First-principles data

According to PET-OMAD-S (machine-learned potential), half-Heusler LiZnAs [F-43m] has a longitudinal speed of sound in a polycrystal of 4.843 km/s, a transverse speed of sound in a polycrystal of 2.935 km/s and an elastic Debye temperature of 376.0 K.
According to Tersoff (force field), c-Si has a longitudinal speed of sound in a polycrystal of 8.673 km/s, a transverse speed of sound in a polycrystal of 4.950 km/s and an elastic Debye temperature of 603.3 K. In experiments on it, the longitudinal speed of sound is 9.04 km/s, the transverse speed of sound is 5.35 km/s (298 K, isotropic average from elastic moduli) and the Debye temperature is 649 K (0 K, from elastic constants).
According to GGA-PBE, rock-salt YSb [Fm3̄m] has a longitudinal speed of sound in a polycrystal of 4.302 km/s, a transverse speed of sound in a polycrystal of 2.482 km/s and an elastic Debye temperature of 264.5 K.
According to GFN1-xTB (tight binding), zinc-blende SiGe [F-43m] has a longitudinal speed of sound in a polycrystal of 5.952 km/s, a transverse speed of sound in a polycrystal of 3.278 km/s and an elastic Debye temperature of 381.7 K.
According to vdW-DF-cx, MgCdGe₂P₄ [I4̄] has a longitudinal speed of sound in a polycrystal of 5.335 km/s, a transverse speed of sound in a polycrystal of 2.897 km/s and an elastic Debye temperature of 339.0 K.
According to PET-OMat-S (machine-learned potential), Al₅GaAs₂Sb₄ [C2] has a longitudinal speed of sound in a polycrystal of 4.746 km/s, a transverse speed of sound in a polycrystal of 2.737 km/s and an elastic Debye temperature of 298.2 K.
At the GGA-PBEsol level, cubic perovskite BaSnO₃ shows a longitudinal speed of sound in a polycrystal of 6.260 km/s, a transverse speed of sound in a polycrystal of 3.686 km/s and an elastic Debye temperature of 502.9 K. As measured, BaSnO3 (Pm-3m) has a longitudinal speed of sound of 6.37 km/s (at 95% of full density, at room temperature, by ultrasonic pulse-echo, on a polycrystal), a transverse speed of sound of 3.814 km/s (polycrystal, 95% dense, ultrasonic pulse-echo) and a Debye temperature of 497 K (cubic, single crystal, calorimetric).
According to GGA-PBE, zinc-blende GaSb [F-43m] has a longitudinal speed of sound in a polycrystal of 3.859 km/s, a transverse speed of sound in a polycrystal of 2.216 km/s and an elastic Debye temperature of 234.9 K. As measured, it has a longitudinal speed of sound of 4.3 km/s, a transverse speed of sound of 2.52 km/s and a Debye temperature of 270 K (sphalerite, at 80 K).